Computed values

[PET-OMat-S (machine-learned potential)] Ge₂Bi₂S₂Te₃ in Cm, No. 8 (remark: without LO-TO splitting): highest zone-center phonon = 295 cm-1
[LDA] InAlAsP in R3m, No. 160 (remark: without LO-TO splitting): highest zone-center phonon = 385 cm-1
[GFN1-xTB (tight binding)] B2NP in R3m, -1.6% biaxial strain in the (0001) plane (remark: without LO-TO splitting): highest zone-center phonon = 970 cm-1
[GGA-PBEsol] zincblende tantalum(III) nitride in F4̄3m, No. 216 (remark: without LO-TO splitting): highest zone-center phonon = 429 cm-1
[optB88-vdW] InBPSb in R3m (remark: without LO-TO splitting): highest zone-center phonon = 662 cm-1
[r²SCAN] ordered Ge₀.₃₇₅Si₀.₆₂₅ in Cmm2, No. 35 (remark: without LO-TO splitting): highest zone-center phonon = 491 cm-1
[RPBE] ordered CdS₀.₇₅Se₀.₂₅ in P3m1, No. 156 (remark: without LO-TO splitting): highest zone-center phonon = 267 cm-1
[MEAM (force field)] hcp elemental lithium in P6₃/mmc, No. 194 (remark: without LO-TO splitting): highest zone-center phonon = 252 cm-1
[GGA-PBEsol] Bi₂AlFeO₆ in R3, No. 146 (remark: not the ground state; without LO-TO splitting): highest zone-center phonon = 672 cm-1
[GGA-PBEsol] CuAlS2 in R-3m (remark: without LO-TO splitting): highest zone-center phonon = 482 cm-1 [observed: CuAlS2 (I-42d): highest zone-centre phonon 446 cm⁻¹ (single crystal, 300 K, Raman scattering)]
[GGA-PBEsol] RbAsF6 in R-3 (remark: without LO-TO splitting): highest zone-center phonon = 662 cm-1
[PET-OMat-S (machine-learned potential)] CoRu in P4/mmm, No. 123 (remark: without LO-TO splitting): highest zone-center phonon = 188 cm-1
[GGA-PBEsol] CdZnW₂O₈ in P2, No. 3 (remark: without LO-TO splitting): highest zone-center phonon = 876 cm-1
[MACE-MPA-0 (machine-learned potential)] Ba₂AsTaO₆ in Pmm2, No. 25 (remark: without LO-TO splitting): highest zone-center phonon = 681 cm-1
[GGA-PBEsol] antiperovskite Cr₃GaN (remark: without LO-TO splitting): highest zone-center phonon = 685 cm-1
[GGA-PBE] AgCd₂CCl in P4/mmm, No. 123 (remark: without LO-TO splitting): highest zone-center phonon = 482 cm-1
[MACE-MPA-0 (machine-learned potential)] Ag₂GaAlS₄ in I4̄, No. 82 (remark: without LO-TO splitting): highest zone-center phonon = 407 cm-1
[GGA-PBEsol] rock-salt PbTe in Fm-3m, +1% biaxial strain in the (001) plane, other dimensions held (remark: without LO-TO splitting): highest zone-center phonon = 45 cm-1 [observed: unstrained PbTe (Fm-3m): highest zone-centre phonon 31.7 cm⁻¹ (a transverse optical mode, at 300 K)]
[SCAN] MgBe₂P₂ in P3̄m1, No. 164 (remark: without LO-TO splitting): highest zone-center phonon = 531 cm-1
[PBE+D3] B1 lanthanum monophosphide (remark: without LO-TO splitting): highest zone-center phonon = 177 cm-1
[GGA-PBE] ordered Sn₀.₂₅Si₀.₇₅O₂ in C2, No. 5 (remark: without LO-TO splitting): highest zone-center phonon = 1156 cm-1
[SevenNet-l3i5 (machine-learned potential)] wurtzite indium monophosphide in P6₃mc, No. 186, +1.6% axial strain in the [11̄00] direction (remark: without LO-TO splitting): highest zone-center phonon = 329 cm-1 [observed: unstrained InP (zinc blende (B3), F-43m): highest zone-centre phonon 306.9 cm⁻¹ (confocal micro-Raman)]
[PBE+D3] trigonal barium silicide, +1.5% [112̄0]/[0001] shear strain (remark: without LO-TO splitting): highest zone-center phonon = 406 cm-1 [observed: BaSi2 (orthorhombic, Pnma): highest zone-centre phonon 486 cm⁻¹ (film, Raman microscopy)]
[GGA-PBE] Rb₂SnO₂ in P2₁2₁2₁, No. 19, (001)-plane biaxial strain: -1.5%, cell clamped out of plane (remark: without LO-TO splitting): highest zone-center phonon = 572 cm-1